Computed values

Cu2Sb-type manganese aluminum germanide, (100)-oriented surface, t_film = 9.6 Å by PBEsol → specific surface energy 1.66 J/m2
Pb2 Pd1 (I4/mcm, #140), Ag_Pd, site fraction 1/8 by PBE → density of electronic states g(E) within roughly 0.4 eV on either side of the Fermi level 0.468 states/eV per atom
Bi1 Ge1 Sb1 Te4 (R3m, #160), freestanding sheet, 1-layer slab by HSE06@PBE (remark: doubtful) → ionisation energy 5.21 eV
Hf1 O12 Sr4 Ti2 Zr1 (Pmm2, #25) by PBE0 (remark: doubtful: it includes the strain energy of another functional's geometry) → mixing energy relative to Sr2HfTiO6 and Sr2ZrTiO6 in the Amm2 structure 0.034 meV per atom
TaNbVN3 (P3m1), neutral V vacancy, 24-atom cell, from the pure elements by PBEsol → defect formation energy 4.53 eV
ordered GeS0.5Se0.5 (P21/m, #11) by GLLB-SC → calculated direct band gap 1.834 eV [observed: GeS0.5Se0.5 (alloy, Pnma): smallest direct gap = 1.38 eV (polarised absorption and photoreflectance)]
CaAl2Si2-type BaCd2As2 (P-3m1, #164), (10-11)-oriented surface, t_film = 10.4 Å by HSE06@PBE → ionisation energy 4.71 eV
chalcopyrite silver indium telluride, (110)-oriented surface, t_film = 4.5 Å by PBEsol → ionisation energy 5.42 eV
MgHg3SO3 (P3m1) by PBEsol → highest Γ-point phonon frequency of the simulation cell 529.3 cm⁻¹
ordered In0.5Ga0.5Bi (R-3m, #166), (11-20)-oriented surface, t_film = 4.3 Å by WC → E_vac − EF 4.25 eV
HfPtSi2 (Pmn21), neutral Pt vacancy, 32-atom cell by PBEsol → density of electronic states g(E) within roughly 0.4 eV on either side of the Fermi level 0.360 states/eV per atom
ZrPtSi2 (Pmn21), (010) surface, 11.5 Å film by optB86b-vdW (remark: doubtful: it includes the strain energy of another functional's geometry) → specific surface energy 2.03 J/m2
C2 Ta1 V1, (11-20) slab, ~9 Å slab cut parallel to the {110} planes of the cubic parent structure by PBE → calculated energy gap 0.00 eV
Cd1 S2 Se1 Zn2 (Cm, #8), P_S (site 4 of 4), 25% P substitution by PBE → calculated widest band gap in the vicinity of the Fermi level 0.591 eV, calculated occupied-unoccupied gap 0.000 eV
ordered W0.5Mo0.5S2 (Pmma, #51) by PET-OMAD-S+D3(BJ) (machine-learned potential) → mean atomic volume 16.4 Å³/atom
wurtzite silicon carbide, C_Si^×, 36-atom simulation cell by RPBE → calculated widest band gap in the vicinity of the Fermi level 2.314 eV, calculated occupied-unoccupied gap 2.314 eV [observed: undoped SiC (2H, P63mc): band gap = 3.3 eV (indirect)]
CdZnO2 (R3m), (11-20) surface, 10.1 Å film by PBEsol → specific surface energy 0.72 J/m2
Co3 Ni2 Ru1 (Pmmm, #47) by PBEsol (remark: without LO-TO splitting) → highest phonon wavenumber at q = 0 (without LO–TO splitting) 266 cm⁻¹
zinc-blende ZnSe (F-43m) by LDA → calculated direct band gap 1.051 eV [observed: band gap = 2.58 eV (sphalerite, at Γ)]
trisodium vanadate (I-42m, #121) by PBEsol → length of lattice vector a 5.008 angstrom, c-axis lattice parameter 9.520 angstrom, density 2.559 g/cm³, avg. NN distance rNN 1.939 angstrom, minimum interatomic distance 1.720 angstrom [observed: Na3VO4 (cubic): density = 2.722 g/cm³]
S1 Sb6 Te8 (C2/m, #12) by SCAN (remark: doubtful: it includes the strain energy of another functional's geometry) → enthalpy of formation -0.10 eV atom⁻¹
antimony sulfide (C2/m, #12), Br_S (3-fold site), site fraction 1/18 by PBE0 (remark: doubtful: the moment doesn't fit the electron count, so bands are partly filled on this k-mesh) → calculated widest band gap in the vicinity of the Fermi level 0.545 eV, calculated occupied-unoccupied gap 0.000 eV, total spin magnetic moment of the cell 0.749 μB, largest local magnetic moment (spin contribution) 0.220 μB [observed: undoped Sb2S3 (Pnma): band gap = 1.62 eV]
Al4 Cu1 Ru1 (R-3m, #166), (11-20)-oriented surface, t_film = 4.1 Å by r²SCAN → avg. NN distance rNN 2.430 angstrom, height difference between the highest and lowest nuclei in the film 2.189 angstrom, minimum interatomic distance 2.397 angstrom
Co1 Fe2 Ni1 (P4/mmm, #123), (110)-oriented surface, t_film = 6.1 Å by PBEsol → specific surface energy 2.31 J/m2